crystal & space group & case & measured & theory & result \\
\hline
LuRu2GeSi & I4mm & - & - & MVS & density of states within about 0.2 eV of the Fermi energy 0.501 states/eV per atom \\
KIn₂TiCl₆ & R3 & -3% uniaxial deformation along [1-100] & - & DFT-PBEsol & density of states within about 0.2 eV of the Fermi energy 0.696 states/eV per atom; spin polarisation near the Fermi level 100 %; largest atomic spin magnetic moment 0.869 Bohr magnetons \\
Ti₅MoCu₄ & P4/mmm & using the Ti₅MoRu₄ cell parameters & - & DFT (r2SCAN) & density of states within about 0.2 eV of the Fermi energy 0.790 states/eV per atom; spin polarisation near the Fermi level 2.37 %; largest atomic spin magnetic moment 0.825 Bohr magnetons \\
TiBiO₃ & Pm-3m & - & - & DFT (LDA) & density of states within about 0.2 eV of the Fermi energy 0.482 states/eV per atom \\
Mn₂Ir₃Ge & P-3m1 & at p = 6 GPa & - & rVV10 & density of states within about 0.2 eV of the Fermi energy 0.392 states/eV per atom; spin polarisation near the Fermi level 59.51 %; largest atomic spin magnetic moment 3.515 Bohr magnetons \\
TaCo₂Al & Fm-3m & - & ordered moment 0.75 μB (for Co) & PBEsol+SOC & density of states within about 0.2 eV of the Fermi energy 0.490 states/eV per atom; largest atomic spin magnetic moment 0.951 Bohr magnetons; magnitude of the largest atomic orbital magnetic moment 0.053 Bohr magnetons \\
ZrIrSi & P-62m & - & - & TASK & density of states within about 0.2 eV of the Fermi energy 0.377 states/eV per atom \\
Sc5IrIn4 & P4/mmm & +1% biaxial strain in the (001) plane, other dimensions held & - & vdW-DF-C09 & density of states within about 0.2 eV of the Fermi energy 0.802 states/eV per atom \\
MgLaPt & C2/m & at p = 2 GPa & - & DFT (r2SCAN) & density of states within about 0.2 eV of the Fermi energy 0.624 states/eV per atom \\
tetragonal MoB & - & at p = 10 GPa & - & DFT (r2SCAN) & density of states within about 0.2 eV of the Fermi energy 0.298 states/eV per atom \\
Ru₄IrPdGe₂ & P-4m2 & using the Fe₄IrPdGe₂ cell parameters & - & mBEEF & density of states within about 0.2 eV of the Fermi energy 0.521 states/eV per atom \\
Mn₂Co₃Ge & P-3m1 & at p = 6 GPa & - & DFT (r2SCAN) & density of states within about 0.2 eV of the Fermi energy 0.331 states/eV per atom; spin polarisation near the Fermi level 85.92 %; Hill-averaged shear modulus G_H 124.7 GPa; VRH Young's modulus 318.7 GPa; second-order elastic constant C11 440.2 GPa; second-order elastic constant C12 157.0 GPa \\